Simulation summary

Na2Te [Fm-3m] by HSEsol → lattice parameter a 7.233 angstrom [expt.: a = 7.294 Å (C1)]
rhombohedral CuFeO<sub>2</sub> by r²SCANh (remark: without LO-TO splitting) → highest-frequency Γ mode without LO–TO splitting 698 1/cm [expt.: highest zone-centre phonon = 692 cm⁻¹ (delafossite 3R rhombohedral, single crystal, 300 K, polarized micro-Raman)]
Th3P4-type La<sub>3</sub>Te<sub>4</sub> by HSEsol → volume per atom 31 Å³ per atom [expt.: volume = 31.88 Å³/atom (diffraction)]
gamma'-MoC by AM05 → bulk modulus 362 GPa
C15 Laves phase CeIr<sub>2</sub> by BEEF-vdW → total magnetic moment per atom 0.0 μ_B/atom
CdCl2-type NiI<sub>2</sub> by r²SCAN, with HSE06's ε∞ → low-frequency dielectric constant 7 [expt.: static permittivity = 6.2 (along c, infrared reflectivity)]
NaCl-type BaTe, geometry from r2SCAN plus rVV10 nonlocal correlation by G0W0 from PBE → calculated bandgap 2.9 eV
monoclinic TlGaSe<sub>2</sub> by r²SCAN0 → volume per atom 29 Å³ per atom [expt.: volume = 28.00 Å³/atom (diffraction)]
TlHgCl<sub>3</sub> [#62] by BEEF-vdW → lattice parameter a 10.115 angstrom, cell parameter along the b axis 4.591 angstrom, lattice parameter c 14.444 angstrom [expt.: a = 9.16, b = 4.355, c = 14.04 Å (powder X-ray diffraction, on the paper's own axes)]
η-AuSn<sub>4</sub> [#68] by r²SCAN+rVV10 → volume per atom 25 Å³ per atom [expt.: AuSn4 (Aea2): volume = 24.84 Å³/atom (diffraction)]
B2 TiRu [#221] by optB88-vdW → volume per atom 15 Å³ per atom [expt.: volume = 14.47 Å³/atom (diffraction)]
Nd4InSbS9 [P43212] by DFT (r2SCAN) → E<sub>form</sub> -1.8 eV per atom
α-GaAsO<sub>4</sub> by revTPSS → volume per atom 14 Å³ per atom [expt.: volume = 13.63 Å³/atom (293 K, diffraction)]
Be [#194] by BLYP → volume per atom 8 Å³ per atom [expt.: volume = 8.11 Å³/atom (diffraction)]
1T-VSe2 [P-3m1] by revPBE+D3, Reuss's bound, as under hydrostatic pressure → bulk modulus 55 GPa [expt.: bulk modulus = 46.5 GPa (1T trigonal, 300 K, high-pressure powder x-ray diffraction)]
topaz-OH (Al<sub>2</sub>SiO<sub>4</sub>(OH)<sub>2</sub>) [#62] by PBEsol, Reuss's bound at 300 K, on the crystal relaxed again in that → bulk modulus 145 GPa